First-principles data

Within HSE06, the (110) surface of Ti3W2Zn (P4/mmm, tetragonal) (d_slab = 4.5 Å) is found to have a work function φ of 4.55 eV.
Within PBEsol, the (101) surface of Co8Ti (I4/mmm, tetragonal) (d_slab = 9.5 Å) (remark: doubtful) is found to have a density of states N(E) averaged over approximately EF ± 0.2 eV of 1.141 states/eV per atom, a spin polarisation near the Fermi level of -63.30 % and a maximum local spin moment of 1.748 μ_B.
GdAl2Si2 (P-3m1) was studied in SevenNet-l3i5 (machine-learned potential), where its volume equals 20.4 A^3/atom. When it is measured, the volume is 20.26 Å³/atom (diffraction).
Within HSE06, Zr4NiZn3 (P4/mmm) is found to have a density of states N(E) averaged over approximately EF ± 0.4 eV of 0.619 states/eV per atom.
The (100) surface of In4SbTe3 (I4/mmm, tetragonal) (d_slab = 15.3 Å) was studied in PBEsol, where its γ_surf equals 0.30 J/m2.
BeCdHgTe4Zn (I-4, tetragonal) was studied in HSE06, where its hole effective mass (harmonic mean over directions) equals 0.229 mₑ and its formation energy referenced to the I-4 phases of CdZn2HgTe4 and CdBe2HgTe4 equals 2.051 meV/atom.
Within HSE12, the (001) surface of Nb6Mo5Pt (Immm) (13.5 Å film) (remark: doubtful: it includes the strain energy of another functional's geometry) is found to have a γ_surf of 3.33 J/m2.
Within HISS+SOC, the (100) surface of Ag2S2SeSn (Cmc21, orthorhombic) (d_slab = 18.3 Å) is found to have a calculated band-gap energy of 1.96 eV.
Substitutional Ta on the Cu site (Ta_Cu) in wurtzite-stannite Cu2MgS4Si (substituted fraction x = 1/8) was studied in r²SCAN, where its net spin magnetic moment per cell equals 2 μ_B and its maximum local spin moment equals 0.794 μ_B.
Within r²SCAN, the (001) surface of Au5Ag6Ga (Immm) (6.0 Å film) is found to have a γ_surf of 1.05 J/m2.
FeRu2Co5Ni2 (Cm) was studied in r²SCAN (remark: doubtful: it includes the strain energy of another functional's geometry), where its formation energy per atom equals 0.13 eV atom⁻¹.
Within rVV10, a neutral Cu monovacancy (V_Cu) in CuI2O6 (P21/m, monoclinic) (36-site supercell, all Δμ = 0 relative to the elemental phases) is found to have a formation enthalpy of 2.92 eV.
Within PET-OMat-S (machine-learned potential), AlC2MgV4 (P-6m2, hexagonal) is found to have a lowest optical phonon frequency at Γ (imaginary shown as negative) of 83.92 cm-1.
Within r²SCAN, SrIr2As2 (I4/mmm) is found to have a density of states N(E) averaged over approximately EF ± 0.2 eV of 0.396 states/eV per atom.
Within AM05, Al2Rb2SSe3 (Pm, monoclinic) (remark: doubtful: it includes the strain energy of another functional's geometry) is found to have a formation energy referenced to the Ama2 phases of RbAlS2 and RbAlSe2 of -1.070 meV/atom.
Ag2Pd5Zr (I4/mmm, tetragonal) was studied in PBEsol, where its elastic stiffness coefficient c33 equals 217.9 GPa, its elastic stiffness coefficient c44 equals 90.01 GPa, its Poisson's ratio (Voigt–Reuss–Hill average) equals 0.329, its polycrystalline longitudinal sound velocity equals 4.822 km/s, its S-wave velocity of the polycrystalline material equals 2.435 km/s and its Debye temperature ΘD from the average sound velocity equals 325.1 K.